Calculated properties

We ran SevenNet-0 (machine-learned potential) on zinc-blende gallium nitride (No. 216) and found that its Vickers hardness (empirical estimate) is 12.84 GPa, its longitudinal speed of sound in a polycrystal is 7.081 km/s, its transverse speed of sound in a polycrystal is 3.790 km/s and its elastic Debye temperature is 554.5 K. When it is measured, the Knoop hardness is 1830 kgf/mm² (zincblende). When GaN (P63mc) is measured, the transverse speed of sound is 4.444 km/s (single crystal, average of measured single-crystal elastic constants). When GaN (wurtzite, P63mc) is measured, the longitudinal speed of sound is 8 km/s and the Debye temperature is 636 K (0 K, from elastic constants, derived from measured elastic constants).

When Ga$_3$N$_2$P (No. 36) is calculated with vdW-DF-C09 (remark: doubtful: it includes the strain energy of another functional's geometry), the formation energy is -0.56 eV per atom.

When Mg$_5$RhCu intermetallic (No. 123) (on the lattice of Mg5RhAg) is calculated with PET-OMAD-S (machine-learned potential), the shear modulus (Hill average) is 23.13 GPa, the Young's modulus (Hill average) is 59.78 GPa, the elastic constant C11 is 87.75 GPa, the elastic constant C12 is 19.51 GPa, the elastic constant C13 is 40.89 GPa and the elastic constant C33 is 55.86 GPa.

We ran rev-vdW-DF2 on SnBrCl (No. 65) and found that its hole mass (harmonic mean over directions) is 0.788 m_e.

When La$_2$Cu$_4$P$_3$ (lanthanum copper phosphide) (No. 119) is calculated with MACE-MPA-0 (machine-learned potential), the bulk modulus is 92 GPa.

We ran DFT (PBEsol) on CrAu$_3$ intermetallic (No. 221) (spins 120° spiral) and found that its mean distance to the nearest neighbour is 2.858 Å.

We ran hybrid DFT (HSE06) on Ca$_2$Ge$_3$O$_8$ (No. 12) and found that its calculated band gap is 5.09 eV.

When ordered SnSe$_{0.25}$S$_{1.25}$Te$_{0.5}$ (No. 1) is calculated with r²SCAN+D3(BJ), the formation energy is -0.41 eV per atom.